First-principles data

crystal & space group & system & experimental value & functional & calculated E$_g$ [eV] \\
\hline
AgBiOS & No. 129 & - & band gap = 1.5 eV (tetragonal ZrSiCuAs type, powder, diffuse reflectance UV-Vis) & OFR2 & 0.6 \\
C2N2H5Cl & Cmc21 & sheet, 1 layer & - & r2SCAN+D3(BJ) & 5.5 \\
Ag$_3$O$_4$Sb & No. 91 & - & - & SCAN & 0.3 \\
ordered PtS$_{0.75}$Se$_{1.25}$ & No. 6 & 2D slab, 1 monolayer & - & HSE06+D3 & 2.1 \\